Simulation summary

Stillinger-Weber (force field) run on ordered Cd0.8Hg0.2Se0.4Te0.6 in R3m, uniaxial ε_[11-20] = +3.6%, ε⊥ = 0 finished: E_strain = 9.493 meV atom⁻¹, applied uniaxial stress (σ > 0 for tension) = 2.624 GPa
TASK run on Co4Al3Ge in Pmmm, ε_[001] = -1%, uniaxial finished: net magnetic moment μ = 0.21 μ_B/atom
PBEsol+DMFT run on VFe8 in I4/mmm, biaxially strained by +0.75% in the (001) plane finished: largest long-lived d-shell local moment in the paramagnetic state = 1.687 μ_B, largest instantaneous d-shell moment m_inst = 2.294 μ_B
HSE06 run on BaLa5Se8 in I-4, on the lattice of BaLa5S8 finished: electronic density of states near the Fermi level (within about 0.4 eV) = 0.415 states/eV per atom
PBEsol run on GdYP2 in R-3m, -2.4% biaxial strain in the (0001) plane finished: electronic density of states near the Fermi level (within about 0.2 eV) = 0.129 states/eV per atom, degree of spin polarisation around EF = 15.40 %, highest spin magnetic moment among all atomic sites = 6.793 μ_B, E_strain = 13.52 meV atom⁻¹, average of the two in-plane principal stresses (tension taken as positive) = -4.030 GPa
EV93 run on YHf2Co3 in P4/mmm (remark: doubtful) finished: net magnetic moment μ = 0.35 μ_B/atom
LMBJ run on AuCd2InS4 in I-42m finished: calculated smallest direct gap = 1.212 eV
r²SCAN run on MgMn3SeSTe2 in Cm, fixed MgCd3SeSTe2 cell finished: calculated electronic band gap = 1.12 eV
PBEsol run on wurtzite AlP in P63mc, -2.25% biaxial strain in the (0001) plane finished: softest optical mode frequency at q = 0 (negative if unstable) = 95.38 cm-1, average high-frequency dielectric constant = 8.445, static refractive index n(0) averaged over directions = 2.906, birefringence Δn (ne − no) = 0.092; vs expt.: unstrained AlP (F-43m): electronic permittivity 7.54; unstrained AlP (zincblende, F-43m): refractive index 3 (298 K)
PET-MAD-S 1.6 (machine-learned potential) run on ordered Sc0.6In0.2Ga0.2N in Imm2 finished: atomic volume = 11.3 Å3/atom
PET-OMat-S (machine-learned potential) run on Ti2Ni4SnGa in P4/mmm finished: bulk elastic modulus = 149 GPa
PBEsol run on UCo2Ni2In in C2221 finished: enthalpy of formation = -0.16 eV/atom